Computed values

According to DFT-r2SCAN, MoAg intermetallic (Pmma) has a lattice constant a of 4.604 Å, a b of 2.683 Å, a lattice constant c of 5.270 Å, a ρ of 10.40 g/cm3 and a ⟨d<sub>NN</sub>⟩ of 2.669 Å. According to rev-vdW-DF2, SnGe<sub>4</sub>STe<sub>4</sub> (R3m) (+0.5% axial strain in the [11-20] direction) has a lattice constant a of 4.193 Å, a lattice constant c of 53.37 Å, a ρ of 5.816 g/cm3, a ⟨d<sub>NN</sub>⟩ of 2.823 Å, a shortest Te–neighbor distance in the first coordination shell of 2.840 Å and a distance from Te to its farthest first-shell neighbor of 3.220 Å. At the DFT-PBEsol level, tungsten chromium oxide (WCrO<sub>6</sub>) (P4/mmm) (at 3 GPa) shows a lattice constant a of 3.710 Å, a lattice constant c of 7.339 Å, a ρ of 5.454 g/cm3 and a ⟨d<sub>NN</sub>⟩ of 1.826 Å. At the DFT-PBEsol level, strontium copper zinc germanide (SrCuZnGe<sub>2</sub>) (I-4m2) shows a lattice constant a of 4.216 Å, a lattice constant c of 10.47 Å, a ρ of 6.459 g/cm3, a ⟨d<sub>NN</sub>⟩ of 2.651 Å, a shortest Cu–neighbor distance in the first coordination shell of 2.505 Å and a distance from Cu to its farthest first-shell neighbor of 2.505 Å. At the DFT-PBEsol level, manganese molybdenum phosphide (MnMo<sub>3</sub>P<sub>4</sub>) (P-6m2) (at 5 GPa) shows a lattice constant a of 3.167 Å, a lattice constant c of 12.14 Å, a ρ of 7.346 g/cm3, a ⟨d<sub>NN</sub>⟩ of 2.352 Å, a shortest Mn–neighbor distance in the first coordination shell of 2.240 Å and a distance from Mn to its farthest first-shell neighbor of 2.240 Å. At the DFT-PBE level, Mn<sub>2</sub>Fe<sub>3</sub>Ni<sub>5</sub> intermetallic (P2/m) (+3% equibiaxial strain in (001)) shows a lattice constant a of 6.428 Å, a b of 2.676 Å, a lattice constant c of 7.202 Å, a ρ of 7.833 g/cm3, a ⟨d<sub>NN</sub>⟩ of 2.498 Å and a shortest Ni–neighbor distance in the first coordination shell of 2.477 Å. According to DFT-r2SCAN, NiAs-type NbS (+3% equibiaxial strain in (0001)) has a lattice constant a of 3.394 Å, a lattice constant c of 6.480 Å, a ρ of 6.422 g/cm3, a ⟨d<sub>NN</sub>⟩ of 2.542 Å, a shortest Nb–neighbor distance in the first coordination shell of 2.542 Å and a distance from Nb to its farthest first-shell neighbor of 2.542 Å. When unstrained NbS (NiAs type, P63/mmc) is measured, a = 3.32, c = 6.46 Å (298 K). According to DFT-PBEsol, BiSbSTe<sub>2</sub> (Cm) has a lattice constant a of 19.89 Å, a b of 4.181 Å, a lattice constant c of 7.256 Å, a ρ of 6.860 g/cm3, a ⟨d<sub>NN</sub>⟩ of 2.894 Å and a conventional-cell β of 97.55 degrees. According to DFT-r2SCAN, aluminum hafnium zirconium carbide (Al<sub>4</sub>HfZrC<sub>5</sub>) (R3m) (+1% equibiaxial strain in (0001)) has a lattice constant a of 3.361 Å, a lattice constant c of 40.73 Å, a ρ of 5.472 g/cm3, a ⟨d<sub>NN</sub>⟩ of 2.091 Å, a shortest Zr–neighbor distance in the first coordination shell of 2.373 Å and a distance from Zr to its farthest first-shell neighbor of 2.387 Å. At the DFT-r2SCAN level, K3NaCr2O8 (P-3m1) (at 6 GPa) shows a lattice constant a of 5.560 Å, a lattice constant c of 7.252 Å, a ρ of 3.184 g/cm3, a ⟨d<sub>NN</sub>⟩ of 1.884 Å, a shortest Na–neighbor distance in the first coordination shell of 2.229 Å and a distance from Na to its farthest first-shell neighbor of 2.229 Å. Measurements on K3NaCr2O8 (hexagonal, P-3m1) at ambient pressure find a density of 2.767 g/cm³. Measurements on K3NaCr2O8 (P-3m1) at ambient pressure find a = 5.858, c = 7.523 Å (diffraction). At the DFT-PBEsol level, InAlSb2 (P-4m2) shows a lattice constant a of 4.473 Å, a lattice constant c of 6.302 Å, a ρ of 5.075 g/cm3, a ⟨d<sub>NN</sub>⟩ of 2.708 Å, a shortest Al–neighbor distance in the first coordination shell of 2.679 Å and a distance from Al to its farthest first-shell neighbor of 2.679 Å. At the DFT-PBEsol level, Ti3Mo3C4Si2 (P3m1) (-0.8% biaxial strain in the (0001) plane) shows a lattice constant a of 3.015 Å, a lattice constant c of 17.65 Å, a ρ of 6.402 g/cm3, a ⟨d<sub>NN</sub>⟩ of 2.184 Å, a shortest Ti–neighbor distance in the first coordination shell of 2.071 Å and a distance from Ti to its farthest first-shell neighbor of 2.161 Å. At the PBE+D3(BJ) level, hafnium niobium sulfide (HfNb<sub>3</sub>S<sub>8</sub>) (P-3m1) shows a lattice constant a of 6.771 Å, a lattice constant c of 5.726 Å, a ρ of 5.213 g/cm3 and a ⟨d<sub>NN</sub>⟩ of 2.477 Å. At the DFT-PBEsol level, L12 ScIn<sub>3</sub> (-1.2% axial strain in the [111] direction) shows a lattice constant a of 4.448 Å, a ρ of 7.349 g/cm3, a ⟨d<sub>NN</sub>⟩ of 3.129 Å, a shortest In–neighbor distance in the first coordination shell of 3.129 Å, a distance from In to its farthest first-shell neighbor of 3.161 Å and an average lateral strain of 0.352 %. When unstrained ScIn3 (Cu3Au type, Pm-3m) is measured, a = 4.477 Å. According to DFT-PBEsol, rocksalt LiCl (Fm-3m) has a lattice constant a of 5.061 Å, a ρ of 2.172 g/cm3, a ⟨d<sub>NN</sub>⟩ of 2.530 Å, a shortest Cl–neighbor distance in the first coordination shell of 2.530 Å and a distance from Cl to its farthest first-shell neighbor of 2.530 Å. As measured, it has a = 5.14 Å (298 K) and a density of 2.068 g/cm³ (rock salt, 295 K, X-ray density). At the DFT-PBE level, B1 CaO shows a lattice constant a of 4.839 Å, a ρ of 3.287 g/cm3 and a ⟨d<sub>NN</sub>⟩ of 2.420 Å. As measured, it has a = 4.811 Å and a density of 3.32 g/cm³ (theoretical density). At the DFT-PBEsol level, Ru2FeNi (C2/m) (-2.4% biaxial strain in the (001) plane) shows a lattice constant a of 8.223 Å, a b of 2.529 Å, a lattice constant c of 4.602 Å, a ρ of 11.13 g/cm3, a ⟨d<sub>NN</sub>⟩ of 2.500 Å and a shortest Fe–neighbor distance in the first coordination shell of 2.520 Å. At the DFT-PBEsol level, CuAu-ordered Ga<sub>0.5</sub>Al<sub>0.5</sub>N shows a lattice constant a of 3.142 Å, a lattice constant c of 4.423 Å, a ρ of 4.744 g/cm3, a ⟨d<sub>NN</sub>⟩ of 1.908 Å, a shortest N–neighbor distance in the first coordination shell of 1.895 Å and a distance from N to its farthest first-shell neighbor of 1.948 Å. At the DFT-PBE level, Mn<sub>3</sub>Co<sub>2</sub>Ni intermetallic (P4/mmm) (+1.6% equibiaxial strain in (001)) shows a lattice constant a of 2.929 Å, a lattice constant c of 8.488 Å, a ρ of 7.782 g/cm3, a ⟨d<sub>NN</sub>⟩ of 2.503 Å, a shortest Ni–neighbor distance in the first coordination shell of 2.529 Å and a distance from Ni to its farthest first-shell neighbor of 2.529 Å. At the DFT-PBEsol level, Pt4Ni2Ge3 (Amm2) (+0.5% uniaxial strain along [001]) shows a lattice constant a of 3.242 Å, a b of 11.74 Å, a lattice constant c of 6.753 Å, a ρ of 14.41 g/cm3, a ⟨d<sub>NN</sub>⟩ of 2.450 Å and a shortest Ge–neighbor distance in the first coordination shell of 2.374 Å. According to DFT-PBEsol, ordered Sn<sub>0.2</sub>Si<sub>0.3</sub>Ge<sub>0.5</sub> (C2) (-2% axial strain in the [100] direction) has a lattice constant a of 12.56 Å, a b of 5.800 Å, a lattice constant c of 8.959 Å, a ρ of 4.830 g/cm3, a ⟨d<sub>NN</sub>⟩ of 2.436 Å and a shortest Sn–neighbor distance in the first coordination shell of 2.607 Å. At the DFT-r2SCAN level, ordered Hf<sub>0.75</sub>Zr<sub>0.25</sub>O<sub>2</sub> (Amm2) (+2% axial strain in the [001] direction) shows a lattice constant a of 3.565 Å, a b of 7.127 Å, a lattice constant c of 10.58 Å, a ρ of 9.322 g/cm3, a ⟨d<sub>NN</sub>⟩ of 2.048 Å and a shortest Zr–neighbor distance in the first coordination shell of 2.062 Å. According to DFT-PBEsol, AgAl intermetallic (P-6m2) (-2% equibiaxial strain in (0001)) has a lattice constant a of 2.860 Å, a lattice constant c of 4.478 Å, a ρ of 7.060 g/cm3, a ⟨d<sub>NN</sub>⟩ of 2.782 Å, a shortest Al–neighbor distance in the first coordination shell of 2.782 Å and a distance from Al to its farthest first-shell neighbor of 2.860 Å. At the DFT-PBE level, AuCdSn<sub>2</sub> intermetallic (P-6m2) (50% unlike-species pairs, P-6m2 ordering) shows a lattice constant a of 4.542 Å, a lattice constant c of 11.60 Å, a ρ of 8.761 g/cm3 and a ⟨d<sub>NN</sub>⟩ of 2.900 Å.